First-principles data

| formula | symmetry | system | method | mean atomic volume [Å³ per atom] | experiment |
|---|---|---|---|---|---|
| ordered GaP0.5Sb0.5 | P-4m2 | P-4m2 ordering, 33% unlike pairs | SevenNet-0 (machine-learned potential) | 24.8 | - |
| fluorite-type silica | Fm-3m | - | PET-MAD-S 1.6+D3(BJ) (machine-learned potential) | 7.7 | SiO2 (P3221): volume = 12.54 Å³/atom (diffraction) |
| GeHfO4 | Cmmm | - | MACE-MPA-0+D3(BJ) (machine-learned potential) | 11.0 | GeHfO4 (I41/a): volume = 10.34 Å³/atom (diffraction) |
| hcp scandium | P63/mmc | at p = 4.5 GPa | GGA-PBE | 22.9 | Sc (P63/mmc) at ambient pressure: volume = 24.97 Å³/atom (diffraction) |
| NiAs-type scandium monotelluride | P63/mmc | - | GGA-PBEsol | 24.6 | - |
| niobium pentafluoride | I4/m | - | r2SCAN+D3(BJ) | 13.7 | NbF5 (C2/m): volume = 14.72 Å³/atom (diffraction) |
| wurtzite gallium nitride | P63mc | biaxially strained by +3% in the (11-20) plane | Tersoff (force field) | 11.8 | unstrained GaN (P63mc): volume = 11.52 Å³/atom (diffraction) |
| Ba2LaAsO6 | Fm-3m | - | WC | 14.9 | - |
| Cu3Mg2Zn | R-3m | - | MACE-MPA-0 (machine-learned potential) | 15.0 | - |
| Al2CuRh | P4mm | biaxially strained by -1% in the (001) plane | BLYP | 14.6 | - |
| B1 scandium monosulfide | - | biaxially strained by -0.75% in the (110) plane | PET-OMAD-S (machine-learned potential) | 16.9 | unstrained ScS (Fm-3m): volume = 17.23 Å³/atom (diffraction) |
| ordered Cd0.75Hg0.25Se | Pm | - | GGA-PBEsol | 28.3 | - |
| F3MgN3Pt3 | Pm | biaxially strained by -3% in the (001) plane | GGA-PBE | 13.3 | - |
| scandium nitride | P-6m2 | - | GGA-PBE | 11.9 | ScN (Fm-3m): volume = 10.94 Å³/atom (diffraction) |
| Hf3Nb2O10 | I4/mmm | biaxially strained by -2.4% in the (001) plane | PET-MAD-S 1.6 (machine-learned potential) | 10.2 | - |
| C2HfMo | P-3m1 | - | r²SCAN | 11.9 | - |